According to DFT-HSE06, ordered Si$_{0.5}$Ge$_{0.5}$ in P$\bar{3}$m1 has a calculated smallest direct gap of 0.814 eV.
At the WC level, SrCa2MgO4 in Cmmm (remark: doubtful: it includes the strain energy of another functional's geometry) shows an energy of mixing from Ca3MgO4 and Sr3MgO4 in the Cmmm structure of -4.086 meV/atom.
According to TASK, BaAcGaO$_{4}$ in I4mm has a calculated band gap of 4.58 eV.
According to r2SCAN+SOC, SrCa$_{2}$Cu in P4mm has a volume of 34.4 Å³ per atom.
At the DFT-PBEsol level, LaSbO$_{4}$ in C2/c (in the unit cell of LaBiO$_{4}$) shows a lowest optical phonon at the zone centre (negative if imaginary) of 85.27 cm⁻¹, a mean electronic relative permittivity of 4.601 and a long-wavelength refractive index (mean over directions) of 2.145.
At the DFT-r2SCAN level, V$_{2}$MoO$_{8}$ in Cmm2 (-2% uniaxial deformation along [001]) shows a volume of 12.9 Å³ per atom. In experiments on unstrained V2MoO8 (Cmm2), the volume is 13.18 Å³/atom (diffraction).
At the DFT-r2SCAN level, ZnNiSb$_{2}$ in P$\bar{3}$m1 shows a volume of 19.7 Å³ per atom.
According to DFT-HSE06, Rb3ClBr2 in P-3m1 (on the lattice of Cs3ClBr2) has a calculated smallest direct gap of 5.105 eV.
At the DFT-r2SCAN level, HfTaIn4 in P4/mmm (+2% biaxial strain in the (001) plane) shows a volume of 23.0 Å³ per atom.
According to DFT-r2SCAN, Cu$_{2}$In in P4/nmm has a density of 8.641 g/cm³, a mean distance to the nearest neighbour of 2.573 Å, a lattice constant a of 3.802 Å, a lattice constant c of 6.433 Å and a mean distance from the In site to its 9 nearest neighbours of 2.768 Å.
According to DFT-r2SCAN, InSb (-2% uniaxial deformation along [110]) has a density of 5.626 g/cm³, a mean distance to the nearest neighbour of 2.825 Å, a shortest distance from In to its first shell of neighbours of 2.825 Å, a longest distance from In to its first shell of neighbours of 2.837 Å and a mean transverse strain of 0.577 %. As measured, unstrained InSb (F-43m) has a density of 5.8 g/cm³.
At the PET-OMat-S (machine-learned potential) level, LaCoGa$_{5}$ in P4/mmm shows a lowest optical phonon at the zone centre (negative if imaginary) of 61.65 cm⁻¹.
According to GW (G0W0@HSE06), Mg$_{6}$GeO$_{8}$ in Fm$\bar{3}$m (6 GPa) has a calculated band gap of 7.83 eV.
At the DFT-PBEsol level, MoRuNi2 in I4/mmm shows a density of states within about 0.2 eV of the Fermi level of 1.304 states/eV per atom, a mean Fermi velocity of 2.591 10⁵ m/s, a shear modulus (Hill average) of 119.2 GPa, a Young's modulus (Hill average) of 312.7 GPa, an elastic constant C11 of 391.6 GPa and an elastic constant C12 of 248.9 GPa.
At the DFT-PBEsol level, NbIr4 in I4/m shows a volume of 14.6 Å³ per atom.
According to DFT-PBEsol, Fe$_{2}$CrCSn in P4/mmm (remark: without LO-TO splitting) has a top optical phonon of 644 cm⁻¹.
According to DFT-PBEsol, InAl4P5 in I-4m2 (remark: without LO-TO splitting) has a top optical phonon of 462 cm⁻¹.
According to DFT-HSE06, SnSi$_{5}$ in I$\bar{4}$m2 (-1.5% uniaxial deformation along [001]) has a calculated band gap of 0.79 eV.
At the DFT-PBEsol level, LiNbO3-type MgTiO3 in R3c (+1% uniaxial strain along [11-20]) shows a static permittivity of 24.0. Measurements on unstrained MgTiO3 (R-3) find a static permittivity of 17.3 (ceramic, microwave, near 10 GHz; sintered at 1350 C from mechanically activated powder).
At the DFT-PBEsol level, Nb$_{2}$Al$_{3}$ in P4/m shows an energy of formation of -0.32 eV per atom.
According to rVV10, SrPbCd2O2S2 in P3m1 has a lowest optical phonon at the zone centre (negative if imaginary) of 35.18 cm⁻¹.
At the r2SCAN-L level, LaRh$_{2}$Pd$_{4}$ in I4/mmm shows a density of states within about 0.2 eV of the Fermi level of 1.008 states/eV per atom.
At the r2SCAN+D3(BJ)-ATM level, Ca$_{4}$Ta$_{2}$O$_{9}$ in P6$_{3}$/m shows a lowest optical phonon at the zone centre (negative if imaginary) of -77.03 cm⁻¹, a mean electronic relative permittivity of 3.522, a long-wavelength refractive index (mean over directions) of 1.877 and a birefringence (extraordinary less ordinary index) of -0.118.
According to SevenNet-0 (machine-learned potential), Cu$_{2}$ZnIn$_{2}$Se$_{2}$S$_{3}$ in Cm has a shear modulus (Hill average) of 18.06 GPa, a Young's modulus (Hill average) of 48.74 GPa, a highest zone-centre vibration of the computed cell of 280.4 cm⁻¹, an energy of mixing from Cu2ZnIn2S5 and Cu2ZnIn2Se5 in the Cm structure of 3.393 meV/atom, a Poisson's ratio (Hill average) of 0.349 and a longitudinal speed of sound in a polycrystal of 3.982 km/s.
According to HSE12s+SOC, Sb$_{2}$Se$_{2}$Te in R$\bar{3}$m (-1% uniaxial deformation along [11$\bar{2}$0]) has a calculated band gap of 0.46 eV.
According to PET-OMat-S (machine-learned potential), rock-salt InN in Fm-3m has a volume of 13.1 Å³ per atom. In the lab, InN (P63mc) shows a volume of 15.39 Å³/atom (diffraction).
According to DFT-HSE06, Nb$_{2}$Co in I4/mcm has a volume of 15.2 Å³ per atom.
At the DFT-r2SCAN level, Na$_{2}$ZnSiS$_{2}$Se$_{2}$ in Fmm2 shows a longest distance from Si to its first shell of neighbours of 2.277 Å.
According to DFT-PBEsol, Cs$_{5}$AuBr$_{4}$ in I4/mmm has a lowest optical phonon at the zone centre (negative if imaginary) of 12.99 cm⁻¹, a mean electronic relative permittivity of 2.898, a long-wavelength refractive index (mean over directions) of 1.702 and a birefringence (extraordinary less ordinary index) of -0.021.
According to DFT-PBEsol, LuRu in Pm$\bar{3}$m has a volume of 17.7 Å³ per atom. When it is measured, the volume is 18.45 Å³/atom (diffraction).
According to vdW-DF2, LuHfSbO$_{6}$ in P312 has a volume of 13.8 Å³ per atom.
According to DFT (LDA), GeHgSe2 in R3m has a density of states within about 0.2 eV of the Fermi level of 0.255 states/eV per atom, a mean Fermi velocity of 2.773 10⁵ m/s, a shear modulus (Hill average) of 16.50 GPa, a Young's modulus (Hill average) of 42.07 GPa, an elastic constant C11 of 45.58 GPa and an elastic constant C12 of 25.50 GPa.